First-principles data

compound  symmetry  case  experiment  theory  remark  result
GeBiSbTe4  -  freestanding sheet, uniaxial ε = +3% along the shortest lattice translation  -  DFT (PBEsol)  -  ΔE vs. the undeformed cell 4.898 meV per atom; in-plane uniaxial stress (+ tensile, − compressive) 2.333 N/m
AlInN$_{2}$  Pmma, no. 51  -  Al0.5In0.5N (alloy, wurtzite, P63mc): optical gap 2.56 eV (film, sputtered on sapphire, degenerate n-type 10^20-10^21 cm-3, Burstein-Moss shifted)  DFT-LDA  -  computed minimum direct band gap 0.691 eV
HfSe$_{2}$  -  sheet, +1.6% uniaxial strain in its plane, at right angles to a shortest lattice vector  -  HSE06@PBE  -  conduction band minimum below the vacuum level 4.58 eV
LaSc$_{2}$YO$_{6}$  R32, no. 155  -  -  DFT (PBE)  -  heat of formation -3.49 eV atom⁻¹
Hf2TiSiO8  I-4m2  -  -  DFT-LDA  -  cell volume per atom 11.1 Å3/atom
In2NAs  P3m1  +1% biaxial strain in the (0001) plane  -  DFT (PBE)  -  density of electronic states g(E) within roughly 0.2 eV on either side of the Fermi level 0.197 states/eV per atom; ⟨v$_{F}$⟩ 3.471 10⁵ m/s; ΔE vs. the undeformed cell 1.488 meV per atom; average in-plane stress (tensile positive) 1.152 GPa
HfNiSi$_{2}$  Pmma, no. 51  at 12 GPa  -  DFT (PBEsol)  -  density of electronic states g(E) within roughly 0.2 eV on either side of the Fermi level 0.489 states/eV per atom
Cu$_{6}$GaSn  Pmm2, no. 25  +1.6% biaxial strain in the (001) plane  -  DFT (PBEsol)  -  computed bandgap 0.00 eV
La$_{2}$Cu$_{9}$Mn$_{3}$As$_{7}$  Pm, no. 6  -  -  DFT (PBE)  -  lattice parameter a 9.915 Å; unit-cell parameter b 4.049 Å; c-axis length 9.926 Å; β (conventional cell) 119.9 °
HfZrO$_{4}$  Cmmm, no. 65  -  -  DFT (PBEsol)  -  relative energy vs. the P-4m2 polymorph 34.22 meV per atom
ScAlO$_{3}$  R32, no. 155  +2.4% uniaxial strain along [0001]  unstrained ScAlO3 (Pnma): volume 9.30 Å³/atom (283 K, diffraction)  DFT (PBE)  -  cell volume per atom 10.5 Å3/atom
TaNbCo$_{6}$  P4/mmm, no. 123  +1% uniaxial strain along [100]  -  DFT (PBE)  -  density of electronic states g(E) within roughly 0.2 eV on either side of the Fermi level 0.927 states/eV per atom
Nb$_{2}$CoNiSi$_{2}$  R-3m, no. 166  -  -  DFT (PBEsol)  -  mass per unit volume 6.608 g/cm³; avg. NN distance r$_{NN}$ 2.386 Å; lattice parameter a 3.769 Å; c-axis length 22.03 Å; average nearest-neighbor distance at the 10-coordinate Nb site 2.737 Å
SnGeSi  Imm2  -  -  SCAN  -  density of electronic states g(E) within roughly 0.2 eV on either side of the Fermi level 0.053 states/eV per atom
MnVP$_{2}$  P-3m1, no. 164  -  -  DFT-LDA  -  density of electronic states g(E) within roughly 0.2 eV on either side of the Fermi level 0.823 states/eV per atom; ⟨v$_{F}$⟩ 2.363 10⁵ m/s; degree of spin polarisation around E$_{F}$ 6.56 %; largest local magnetic moment (spin contribution) 1.443 Bohr magnetons
cubic perovskite CsSnBr$_{3}$  -  +2.4% biaxial strain in the (111) plane, other dimensions held  -  DFT (PBEsol)  -  electron effective mass 0.10 m₀
Rb2SiF6  Fm-3m  -  -  HSE06@PBE  -  computed bandgap 9.58 eV
palmierite-type Ba$_{3}$Nb$_{2}$O$_{8}$  -  -  volume 17.29 Å³/atom (diffraction)  DFT (PBE)  -  cell volume per atom 17.9 Å3/atom
CoPdSi$_{2}$  P2$_{1}$, no. 4  -  -  DFT (PBE)  -  cell volume per atom 12.6 Å3/atom
Zn$_{4}$GeSiO$_{8}$  I-4, no. 82  -  -  HSE03  -  computed minimum direct band gap 3.917 eV
SnSiO$_{4}$  F-43m, no. 216  -  -  SevenNet-0 (machine-learned potential)  -  cell volume per atom 22.8 Å3/atom
CdSn3O4  -  sheet  -  LAK  doubtful  ionisation energy 5.41 eV
SnGe$_{2}$Te$_{3}$  P4/mmm, no. 123  at 2 GPa  -  r2SCAN meta-GGA  -  lattice parameter a 4.278 Å; c-axis length 18.10 Å; mass per unit volume 6.483 g/cm³; avg. NN distance r$_{NN}$ 2.975 Å; minimum first-shell distance around Sn 3.025 Å; distance from tin to the furthest atom in its first coordination sphere 3.083 Å
Zn$_{2}$PbBi  Pm, no. 6  -  -  PBEsol+D3  -  density of electronic states g(E) within roughly 0.2 eV on either side of the Fermi level 0.414 states/eV per atom; ⟨v$_{F}$⟩ 9.419 10⁵ m/s
MnZnSe2  P-6m2  -  -  DFT-LDA  -  net spin moment 1.20 μB/atom
NbReGe$_{2}$Si$_{2}$  Cm, no. 8  -0.5% biaxial strain in the (001) plane  -  DFT (PBEsol)  -  distance from germanium to the furthest atom in its first coordination sphere 2.714 Å; perpendicular strain ε$_{⊥}$ along the (001) normal 0.294 %
GeC  P3m1  -4.5% biaxial strain in the (0001) plane  -  r2SCAN meta-GGA  -  lowest Γ-point phonon frequency excluding acoustic modes (imaginary reported as negative) 106.0 cm^-1
Li$_{2}$PtC$_{2}$  P-3m1, no. 164  +0.5% uniaxial strain along [11-20]  -  LAK  -  computed bandgap 0.30 eV
YMn2Ge2C  P4/mmm  spins ferromagnetic  -  DFT (PBE)  -  density of electronic states g(E) within roughly 0.4 eV on either side of the Fermi level 0.678 states/eV per atom; degree of spin polarisation around E$_{F}$ -15.15 %; largest local magnetic moment (spin contribution) 0.674 Bohr magnetons
Mo$_{2}$SeS$_{3}$  -  sheet, -0.8% uniaxial strain along a shortest lattice vector  -  DFT (PBEsol)  -  harmonic average of the effective mass of holes over crystal directions 0.603 m₀; ΔE vs. the undeformed cell 0.861 meV per atom; in-plane uniaxial stress (+ tensile, − compressive) -1.062 N/m
InGa$_{3}$O$_{6}$  Cm, no. 8  +0.8% uniaxial strain along [001]  -  DFT (PBE)  -  ΔE vs. the undeformed cell 0.417 meV per atom; applied uniaxial stress (σ > 0 for tension) 1.542 GPa
HfTiO$_{4}$  C2/m, no. 12  -1.2% biaxial strain in the (001) plane  unstrained HfTiO4 (Pbcn): density 7.21 g/cm³  DFT (PBEsol)  -  lattice parameter a 10.62 Å; unit-cell parameter b 3.831 Å; c-axis length 7.779 Å; mass per unit volume 6.485 g/cm³; avg. NN distance r$_{NN}$ 1.957 Å; minimum first-shell distance around Hf 1.993 Å